DFT results

crystal	symmetry	system	functional	remark	result	expt.
NbO	Pm-3m	(110) surface, 9.9 Å film	DFT-PBEsol	-	surface energy 2.74 J/m2	-
Sc3ZnAl2	P4/mmm	(110) facet, 7.0-Å-thick slab	r²SCAN+rVV10	doubtful: the cells may differ in a second way, such as a distortion that only some of them made, so their differences needn't come from the stated change	work function 4.03 eV	-
Pb6Se5Te	C2/m	-	DFT-HSE06	doubtful: it includes the strain energy of another functional's geometry	formation energy -0.58 eV/atom	-
LaPSe	Pnma	neutral La vacancy defect, 24-site supercell, all Δμ = 0 relative to the elemental phases	r²SCAN+D3(BJ)	-	formation energy 7.75 eV	-
SrPd3Cu2	P6/mmm	-	DFT-PBEsol	-	density of states within about 0.4 eV of the Fermi level 0.517 states/eV per atom	-
strontium selenide	P63/mmc	-	DFT (LDA)	-	computed band gap 1.64 eV	SrSe (Fm-3m): band gap 3.81 eV (single crystal, optical spectra)
Yb5Cu2Cd	I4/mcm	neutral Cd vacancy defect, 32-site supercell, all Δμ = 0 relative to the elemental phases	N12	doubtful: it includes the strain energy of another functional's geometry	formation energy 1.29 eV	-
Cu4MnSi2S7	P1	neutral S vacancy defect (site 2 of 4), periodic cell with 28 atoms	DFT-HSE06	-	computed widest gap near the Fermi level 2.061 eV; computed gap between filled and empty levels 2.061 eV; net spin moment of the cell 10 μB; largest spin moment on one atom 4.529 μB	-
RuIr2Co2	-	(0001)-cut slab, roughly 10 angstroms thick, using the ordered phase's crystallographic axes	DFT-HSE06	-	density of states within about 0.2 eV of the Fermi level 0.316 states/eV per atom; spin polarisation near the Fermi level -30.08 %; largest spin moment on one atom 2.322 μB	-
K2MnI5Cl	I4mm	-	DFT-HSE06	-	formation energy -1.07 eV/atom	-
KMnSbCl6	P312	neutral H interstitial defect, periodic cell with 27 atoms	DFT-r2SCAN	-	net spin moment of the cell 14 μB; largest spin moment on one atom 4.523 μB	-
Ge15Si	Fmm2	neutral Ge vacancy defect (site 2 of 5), 32-atom host supercell, Ge-rich regime	DFT-r2SCAN	doubtful	formation energy 2.77 eV	-
LiNbO3-type magnesium titanate	-	-	DFT-PBEsol	-	hole mass (harmonic mean over directions) 1.872 m_e; shear modulus (Hill average) 84.05 GPa; Young's modulus (Hill average) 216.6 GPa; elastic constant C11 318.5 GPa; elastic constant C12 128.3 GPa	-
Cr4FeIr4	Imm2	-	mBEEF	doubtful: it includes the strain energy of another functional's geometry	energy of mixing from Fe5Ir4 and Cr5Ir4 in the I4/mmm structure 46.86 meV/atom	-
Hf3N	P6322	(11-20) surface, 8.3 Å film	optPBE-vdW	-	work function 3.57 eV	-
YSc4Al3N8	R3m	As substituting for N (site 7 of 8), doped with 3.12% arsenic	DFT-r2SCAN	-	lattice constant a 3.159 Å; lattice constant c 61.27 Å; mean distance from the doped site to its 6 nearest neighbours 2.434 Å; change in volume per atom 4.087 %	-
BaPd2Ge	P63/mmc	(11-20) surface, 8.8 Å film	DFT-HSE06	doubtful	density of states within about 0.2 eV of the Fermi level 0.686 states/eV per atom	-
ZrCr6Ge6	P6/mmm	-	DFT-PBEsol	-	density of states within about 0.4 eV of the Fermi level 0.841 states/eV per atom	-
NaAg2TlSe2	P-3m1	(11-20) facet, 4.5-Å-thick slab	MS1	-	electron affinity 2.88 eV	-
La3CBi	Pm-3m	-	MACE-MPA-0 (machine-learned potential)	-	bulk modulus 53 GPa	-
Nb2CN	Cmc21	(110) facet, 12.4-Å-thick slab	DFT-r2SCAN	-	work function 2.89 eV	-
AlB2-type hafnium diboride	-	-	SCAN	-	density of states within about 0.4 eV of the Fermi level 0.086 states/eV per atom	-
titanium disilicide	P3212	Mo substituting for Si, 1 in every 18 substituted	HSE12+SOC	-	density of states within about 0.4 eV of the Fermi level 0.330 states/eV per atom	-
W3MoCu2Al10	P4/mmm	Ge substituting for Al (next to 6 Al, 2 Cu, 1 Mo and 3 W), 1 in 20	DFT-HSE06	-	substitution energy 0.77 eV	-